{"compound": "Si2BON3", "space_group": "P21/m", "method": "DFT (r2SCAN)", "V/N [A^3/atom]": 10.5}
{"compound": "monoclinic CsPbHfF7", "space_group": "C2/c, monoclinic", "method": "DFT (PBE)", "theoretical minimum direct band gap [eV]": 5.44}
{"compound": "Ni4AlAs2", "space_group": "P42/mnm", "method": "DFT (r2SCAN)", "ΔHf [eV/atom]": -0.10}
{"compound": "tetragonal SrPtGeSb2", "space_group": "I4mm, tetragonal", "method": "anisotropic Eliashberg theory in PBEsol", "anisotropic Eliashberg Tc [K]": 1.7}
{"compound": "orthorhombic Ba3SrCuO5", "space_group": "Cmcm, orthorhombic", "system": "compare: mixture", "method": "LDA against the same mixture", "formation energy with respect to competing phases (LDA) [meV/atom]": 52}
{"compound": "Cs3LaF6", "space_group": "C2/m", "method": "hybrid DFT (HSE06)", "theoretical Eg [eV]": 7.70}
{"compound": "rhombohedral PbHfO3 (lead hafnate)", "space_group": "R3c, rhombohedral", "system": "gap: HSE06, wavelength: 589, thickness: 500", "method": "DFT (r2SCAN)", "theoretical EP at the smallest direct gap [eV]": 3.42}
{"compound": "Sn", "space_group": "Ia-3", "method": "DFT (r2SCAN)", "degree of current spin polarization (negative when minority-spin dominated) [%]": 0.0}
{"compound": "monoclinic SrHf3O7", "space_group": "Cm, monoclinic", "method": "DFT (r2SCAN)", "D_calc [g/cm3]": 8.67, "formation energy with respect to competing phases [meV/atom]": 114, "E_coh [eV/atom]": 7.33}
{"compound": "CsCl-type thallous bromide", "method": "vdW-DF-cx", "ΔHf [eV/atom]": -0.82, "measured": "formation enthalpy -173.2 kJ/mol (298.15 K)"}
{"compound": "cubic MgZr3Pd4", "space_group": "Im-3m, cubic", "method": "DFT (r2SCAN)", "modulus of elasticity in shear [GPa]": 23, "Young's modulus (Y) [GPa]": 66}
{"compound": "monoclinic Gd3N2Br3", "space_group": "P21/m, monoclinic", "method": "r2SCAN+rVV10", "magnetization M [Bohr magnetons per atom]": 0.00}
{"compound": "triclinic Pb3I5Cl", "space_group": "P-1, triclinic", "method": "DFT (PBE)", "magnetization M [Bohr magnetons per atom]": 0.00}
{"compound": "rhombohedral Li2AgFeCl6", "space_group": "R-3, rhombohedral", "method": "r2SCAN+U", "D_calc [g/cm3]": 3.08, "formation energy with respect to competing phases [meV/atom]": 3}
{"compound": "monoclinic BaSb2N4", "space_group": "P21, monoclinic", "method": "hybrid DFT (HSE06)", "theoretical minimum direct band gap [eV]": 2.78}
{"compound": "tetragonal Tl2Ag2HfSe4", "space_group": "P42/mcm, tetragonal", "method": "r2SCAN+rVV10", "theoretical Eg [eV]": 1.54}
{"compound": "wurtzite-stannite Cu2HgSiS4", "method": "r2SCAN+rVV10", "magnetization M [Bohr magnetons per atom]": 0.00}
{"compound": "rhombohedral V2CN", "space_group": "R-3m, rhombohedral", "method": "DFT (r2SCAN)", "max. atomic moment [μ_B]": 0.52, "saturation magnetisation μ_0M_s [T]": 0.00, "absolute DOS spin polarization at EF [%]": 0.0, "energy of the lowest non-ferromagnetic order relative to the ferromagnetic state [meV per magnetic atom]": -6}
{"compound": "LiNbO3-type LiReO3", "method": "r2SCAN+rVV10", "D_calc [g/cm3]": 8.10, "formation energy with respect to competing phases [meV/atom]": 49, "E_coh [eV/atom]": 5.53, "electronic DOS g(EF) [per eV per atom]": 0.32}
{"compound": "cubic Tl2Sn2Te3", "space_group": "I213, cubic", "method": "r2SCAN+rVV10", "ΔHf [eV/atom]": -0.26}
{"compound": "tetragonal CsCd4As3", "space_group": "P4/mmm, tetragonal", "method": "DFT (PBE)", "V/N [A^3/atom]": 29.0, "measured": "volume 27.29 Å³/atom (200 K, diffraction)"}
{"compound": "orthorhombic LiMnO2 (lithium manganese(III) oxide)", "space_group": "Pmmn, orthorhombic", "method": "r2SCAN+U", "V_avg for complete Li removal [V]": 3.74}
{"compound": "rhombohedral LiAuCl2", "space_group": "R-3m, rhombohedral", "method": "r2SCAN+rVV10", "ΔHf [eV/atom]": -1.20}
{"compound": "rhombohedral Mo6MnRu", "space_group": "R-3m, rhombohedral", "method": "a learned potential, on a structure that the potential relaxed and DFT didn't", "equilibrium volume V0 from ML force field relaxation only (no DFT relaxation) [A^3/atom]": 14.98, "E_f (MLIP energy and geometry, not DFT-relaxed) [eV/atom]": 0.090, "ML-potential decomposition energy (negative if stable, structure relaxed by the potential and not by DFT) [meV/atom]": 104}